Computed values

When unstrained SrTiO3 (cubic perovskite, Pm-3m) is measured, the highest zone-centre phonon is 546 cm⁻¹ (earlier experimental reports). With rigid-ion Morse (force field), we obtain for cubic SrTiO3 [Pm-3m] (-1% biaxial strain in the (111) plane) (remark: without LO-TO splitting) an ω_max(Γ) of 718 1/cm.
With LDA, we obtain for rocksalt ScSe [Fm-3m] a near-Fermi-level density of states (DOS, window half-width ≈ 0.2 eV) of 0.557 states/eV per atom, a mean carrier speed at the Fermi energy of 6.994 10⁵ m/s, a GH of 49.66 GPa, a Young's modulus (Voigt–Reuss–Hill average) of 127.7 GPa, a second-order elastic constant C11 of 245.5 GPa and a second-order elastic constant C12 of 26.06 GPa.
With r²SCAN, we obtain for LuNi5 [P6/mmm] a near-Fermi-level density of states (DOS, window half-width ≈ 0.2 eV) of 0.777 states/eV per atom, a spin polarization near the Fermi level of -56.11 % and a highest spin moment of any atom of 0.481 Bohr magnetons.
With MACE-MPA-0 (machine-learned potential), we obtain for TiAg [Pm-3m] (remark: without LO-TO splitting) an ω_max(Γ) of 167 1/cm.